DFT results

## orthorhombic Ga₂Al₂PSb₃ (No. 38)
PBEsol results
shear modulus (VRH average): 32.55 GPa
VRH-averaged elastic modulus E: 82.30 GPa
Γ-point frequency of the computational cell's topmost phonon branch: 349.9 cm^-1
ΔH_mix relative to Ga₄PSb₃ (Amm2) and Al₄PSb₃ (Amm2): 6.054 meV/atom
Poisson's ratio (Voigt–Reuss–Hill average): 0.264
calculated Vickers hardness (empirical relation): 4.915 GPa

## WC-type tungsten mononitride(112̄0) surface, 5.7-Å-thick slab
PBE results
D(E) averaged from about 0.2 eV below to about 0.2 eV above EF: 0.310 states/eV per atom

## 2H-WS2 (P63/mmc), sheet, 2 layers
rev-vdW-DF2 results
ionization energy: 5.6 eV
expt.: WS2 (R3m): ionisation energy = 5.74 eV (film, 1 layer)

## rhombohedral TlLuAsCl (No. 160), atomically thin sheet, 2-layer slab
LDA results
remark: doubtful
electron affinity: 4.2 eV

## cubic Co₄NbTi (No. 216), neutral vacant cobalt site, 24 atoms per supercell
PBEsol results
D(E) averaged from about 0.4 eV below to about 0.4 eV above EF: 1.403 states/eV per atom

## InGaN2 (P-4m2)
GFN1-xTB (tight binding) results
Γ-point frequency of the computational cell's topmost phonon branch: 444.4 cm^-1
ΔH_mix relative to GaN (F4̄3m) and InN (F4̄3m): -63.43 meV/atom

## A15 GaNb₃, silicon dopant on a gallium site, substitution level 1/8
PBE results
a-axis lattice constant: 5.168 Å
mean dopant–neighbour distance over the 12 closest atoms: 2.842 Å
change in cell volume per atom: -0.433 %

## Mg3ZnO4 (R-3m), (11-20) surface, 7.5 Å film
PBEsol results
mean NN distance: 2.033 Å
film thickness (nucleus to nucleus): 5.916 Å
shortest interatomic distance: 1.982 Å